Calculated properties

- ZrGeO$_{4}$ [Cm, #8]: MACE-MPA-0 (machine-learned potential) (remark: without LO-TO splitting) highest phonon wavenumber at q = 0 (without LO–TO splitting) 901 cm-1; vs measured: ZrGeO4 (I41/a): highest zone-centre phonon 802 cm⁻¹ (powder, Raman spectroscopy)